Computed values

[DFT (PBEsol)] monazite LaPO₄: volume per atom = 12.7 Å³/atom [experimental value: volume = 12.66 Å³/atom (diffraction)]
[BLYP] LuCo3B2 [P6/mmm]: unit cell dimension a = 5.019 Å, lattice constant c = 3.038 Å [experimental value: a = 4.959, c = 3.035 Å (diffraction)]
[r2SCAN+rVV10 with independent particles and HSE06's gap] rock-salt KBr [Fm3̄m, no. 225], on the r2SCAN+rVV10 structure: ε∞ = 2.59 [experimental value: electronic permittivity = 2.33 (NaCl type)]
[HSEsol] Cs₂Hg₃S₄ [Ibam, no. 72]: unit cell dimension a = 6.287 Å, cell length b = 11.518 Å, lattice constant c = 14.324 Å [experimental value: a = 6.278, b = 11.601, c = 14.431 Å (293 K, diffraction, on the paper's own axes)]
[HSE06+D3] antifluorite Li2Se [Fm-3m]: ΔHf = -1.47 eV atom⁻¹ [experimental value: formation enthalpy = -425.9 kJ/mol (298.15 K, bomb calorimetry)]
[HSEsol] skutterudite CoAs₃: volume per atom = 16.6 Å³/atom [experimental value: volume = 17.20 Å³/atom (diffraction)]
[AM05] Na₂Ti₆O₁₃ [C2/m, no. 12]: volume per atom = 12.2 Å³/atom [experimental value: volume = 12.20 Å³/atom (diffraction)]
[SCAN] Mn₇SiO₁₂ [I4₁/acd, no. 142]: computed energy band gap = 0.54 eV
[HSE06 with spin-orbit coupling] Tl₂TeI₆ [P2₁/c, no. 14], on the r2SCAN+rVV10 structure: computed energy band gap = 1.82 eV [experimental value: optical gap = 1.47 eV (optical)]
[HSE06+D3] LiZnPO4 [Cc]: ΔHf = -2.29 eV atom⁻¹
[rVV10] scheelite-type SrMoO4 [I41/a]: longitudinal elastic wave velocity = 5.12 km/s, transverse sound velocity = 2.76 km/s, ΘD = 370 K [experimental value: longitudinal speed of sound = 5.106 km/s (298 K, Hill average from single-crystal elastic constants, ultrasonic pulse), transverse speed of sound = 2.83 km/s (298 K, Hill average from single-crystal elastic constants, ultrasonic pulse), Debye temperature = 252 K (scheelite, from elastic constants)]
[r2SCAN+D3] Ba(IO₃)₂·H₂O [C2/c, no. 15]: volume per atom = 14.7 Å³/atom [experimental value: volume = 14.91 Å³/atom (diffraction)]
[PBE0] orthorhombic ZnAs: computed energy band gap = 1.46 eV [experimental value: band gap = 0.9 eV (diffuse reflectance)]
[DFT (PBEsol)] PrPt [Pnma, no. 62]: volume per atom = 23.7 Å³/atom
[RPBE] Mn₄Nb₂O₉ [P3̄c1, no. 165]: static k value = 27.3 [experimental value: static permittivity = 16 (at microwave frequency)]
[hybrid DFT (HSE06)] CaCuP2O7 [P21/c], on the r2SCAN+D4 structure (remark: on the structure from r²SCAN+D4): ε∞ = 2.85